We ran evGW0@r²SCAN on Sc2InYN4 (P4mm) and found that its calculated E_gap is 1.34 eV. We ran TPSSh on tetragonal PbTiO3 (P4mm) (+2% biaxial strain in the (110) plane) and found that its calculated E_gap is 2.63 eV. When plattnerite (PbO₂) ((110) biaxial strain, ε_∥ = +1.5%, ε_⊥ = 0) is calculated with DFT-LDA, the calculated E_gap is 0.00 eV. Experiment gives unstrained PbO2 (β, P42/mnm) an optical gap of 1.7 eV. When double perovskite Ba₂ScNbO₆ (at 16 GPa) is calculated with PBE0, the calculated E_gap is 5.15 eV. We ran r²SCAN on Li2TlAs (Fm-3m) and found that its calculated E_gap is 0.00 eV. When WGe2 (I4/mmm) (-2% biaxial strain in the (001) plane) is calculated with HSE, the calculated E_gap is 0.00 eV. We ran rev-vdW-DF2 on NbAuAl (P6̄m2, No. 187) (lattice parameters set to HfAuAl values) and found that its calculated E_gap is 0.00 eV. When 3R-TaSe₂ (R3m, No. 160) (shear strain of +4.5% between the [11̄00] and [112̄0] directions) is calculated with HSEsol, the calculated E_gap is 0.00 eV. In experiments on unstrained TaSe2 (R3m), the band gap is 0 eV (a metal, no gap). When spinel GeSi₂N₄ (at 5 GPa) is calculated with DD-r²SCANH, the calculated E_gap is 5.35 eV. When KCaBr3 (R-3) is calculated with RS-DDH+SOC, the calculated E_gap is 7.34 eV. We ran MS2 on Al₂BP₂As (I4̄m2, No. 119) (-2.4% isotropic strain within the (001) plane) and found that its calculated E_gap is 1.16 eV. When NbTi2C2N (Amm2) is calculated with HSE, the calculated E_gap is 0.00 eV. We ran SCAN on BaMgPF (P4/nmm, No. 129) and found that its calculated E_gap is 2.12 eV. We ran HSE on Zr3Cu (P4/mmm) and found that its calculated E_gap is 0.00 eV. We ran GGA-PBEsol on LiScSn2O6 (R3) (-1.2% uniaxial strain along [0001]) and found that its calculated E_gap is 2.73 eV. When CaAg4P2 (Cmmm) (+1.6% biaxial strain in the (001) plane) is calculated with HSE, the calculated E_gap is 0.00 eV. When SnMoGe₂ (Pmc2₁, No. 26) is calculated with GGA-PBEsol, the calculated E_gap is 0.00 eV. When Ba₂Au₄ZnGaIn₂ (C222, No. 21) is calculated with HISS, the calculated E_gap is 0.00 eV. We ran DFT-LDA on Zr3S2Se4 (R3) (+2% uniaxial strain along [0001]) and found that its calculated E_gap is 0.43 eV. We ran CAM-B3LYP on BaSrAg₂Sb₂ (P3̄m1, No. 164) and found that its calculated E_gap is 2.75 eV. When PtNi₂Ga (P4/mmm, No. 123) is calculated with r²SCAN+SOC, the calculated E_gap is 0.00 eV. We ran HSE06+D3(BJ) on Rb₂ZrCl₆ (R3̄, No. 148) (+1.2% isotropic strain within the (112̄0) plane) and found that its calculated E_gap is 4.87 eV. When NaMgP (R3̄m, No. 166) is calculated with PBEsol+D3(BJ), the calculated E_gap is 1.58 eV. We ran SCAN0 on GaAlPAs (R3m, No. 160) (-3% [0001] uniaxial strain, lateral dimensions fixed) and found that its calculated E_gap is 2.76 eV. When TaW₄ (P1̄, No. 2) is calculated with HSE, the calculated E_gap is 0.00 eV. We ran GW (G0W0 from HSE06) on Al₄S₂Te₃Se (P1, No. 1) and found that its calculated E_gap is 3.69 eV. We ran r²SCAN on RaMgPH (P3m1) (on the lattice of RaMgAsH) and found that its calculated E_gap is 2.30 eV. When AuAsO4 (C2/c) is calculated with r²SCAN, the calculated E_gap is 2.28 eV. We ran SOGGA11-X on InGaAsP (P4̄m2, No. 115) and found that its calculated E_gap is 2.81 eV. When Ru₂CuPtO₈ (Immm, No. 71) (-1.5% isotropic strain within the (100) plane) is calculated with HSE, the calculated E_gap is 0.00 eV. When Au2ZnAsS4 (I-42m) is calculated with rev-vdW-DF2, the calculated E_gap is 0.00 eV. We ran r²SCAN on Ni₄Ag (R3̄m, No. 166) (lattice parameters set to Pd₄Ag values) and found that its calculated E_gap is 0.00 eV.